Relaxed structures from a DFT study of diamond (Fd-3m) with B on 0.781% of the C sites (1.4×10²¹ cm⁻³); periodic array of neutral dopants, at the undoped r2SCAN lattice

They can include metastable forms, forms that only their symmetry keeps from distorting, and reference structures, such as a clean host or a free molecule. Many lattices were held, and may come from another functional.

A doped cell (1 B and 127 C atoms), relaxed in r2SCAN on the undoped crystal's lattice:
128
Lattice="0 7.1195 7.1195 7.1195 0 7.1195 7.1195 7.1195 0" pbc="T T T"
C 0.437 0.448 0.448
C 2.224 2.224 0.444
C 4.005 4.006 0.444
C 5.781 5.792 0.448
C 2.224 0.444 2.224
C 0.444 2.225 2.225
C 4.005 2.225 2.225
C 2.224 4.006 2.225
C 5.786 4.006 2.224
C 4.005 5.786 2.225
C 7.564 5.785 2.223
C 5.784 7.565 2.225
C 3.114 3.115 3.115
C 4.894 4.895 3.114
C 6.675 6.674 3.115
C 8.454 8.455 3.114
C 4.005 0.444 4.006
C 2.224 2.225 4.006
C 5.786 2.224 4.006
C 0.437 4.001 4.001
C 4.004 4.006 4.006
C 7.565 4.005 4.005
C 2.228 5.792 4.001
C 5.784 5.785 4.005
C 9.344 5.784 4.005
C 4.005 7.565 4.005
C 7.564 7.565 4.005
C 5.784 9.344 4.005
C 4.894 3.114 4.895
C 3.113 4.896 4.896
C 6.674 4.894 4.894
C 4.894 6.674 4.895
C 8.455 6.675 4.894
C 6.675 8.455 4.895
C 10.235 8.455 4.895
C 8.453 10.236 4.896
C 5.781 0.448 5.792
C 4.005 2.225 5.786
C 7.564 2.223 5.785
C 2.228 4.001 5.792
C 5.784 4.005 5.785
C 9.344 4.005 5.784
B 0.445 5.785 5.785
C 4.003 5.785 5.785
C 7.564 5.785 5.785
C 11.126 5.785 5.785
C 2.228 7.568 5.777
C 5.784 7.565 5.784
C 9.344 7.565 5.785
C 4.005 9.344 5.783
C 7.564 9.346 5.785
C 5.781 11.121 5.777
C 6.675 3.115 6.674
C 4.894 4.895 6.674
C 8.455 4.894 6.675
C 3.113 6.673 6.673
C 6.674 6.675 6.675
C 10.234 6.674 6.674
C 4.894 8.455 6.674
C 8.454 8.455 6.674
C 12.01 8.458 6.673
C 6.676 10.236 6.673
C 10.238 10.23 6.673
C 8.476 11.992 6.696
C 5.784 2.225 7.565
C 4.005 4.005 7.565
C 7.564 4.005 7.565
C 2.228 5.777 7.568
C 5.784 5.784 7.565
C 9.344 5.785 7.565
C 4.004 7.563 7.563
C 7.565 7.565 7.565
C 11.124 7.565 7.565
C 5.786 9.345 7.563
C 9.344 9.344 7.565
C 7.572 11.121 7.568
C 8.454 3.114 8.455
C 6.675 4.895 8.455
C 10.235 4.895 8.455
C 4.894 6.674 8.455
C 8.454 6.674 8.455
C 12.01 6.673 8.458
C 3.114 8.454 8.454
C 6.675 8.455 8.455
C 10.234 8.454 8.454
C 13.796 8.458 8.458
C 4.895 10.235 8.454
C 8.453 10.23 8.458
C 12.014 10.234 8.454
C 6.676 12.015 8.453
C 10.238 12.016 8.458
C 8.453 13.793 8.453
C 5.784 4.005 9.344
C 4.005 5.783 9.344
C 7.564 5.785 9.346
C 5.786 7.563 9.345
C 9.344 7.565 9.344
C 7.566 9.344 9.344
C 11.124 9.344 9.344
C 9.344 11.124 9.345
C 8.453 4.896 10.236
C 6.676 6.673 10.236
C 10.238 6.673 10.23
C 4.895 8.454 10.235
C 8.453 8.458 10.23
C 12.014 8.454 10.234
C 6.675 10.234 10.234
C 10.234 10.234 10.234
C 13.796 10.23 10.23
C 8.454 12.014 10.234
C 12.01 12.016 10.23
C 10.235 13.794 10.234
C 5.781 5.777 11.121
C 7.572 7.568 11.121
C 9.344 9.345 11.124
C 11.124 11.124 11.124
C 8.476 6.696 11.992
C 6.676 8.453 12.015
C 10.238 8.458 12.016
C 8.454 10.234 12.014
C 12.01 10.23 12.016
C 10.234 12.014 12.014
C 13.772 11.992 11.992
C 12.016 13.793 12.015
C 8.453 8.453 13.793
C 10.235 10.234 13.794
C 12.016 12.015 13.793
C 13.772 13.816 13.816
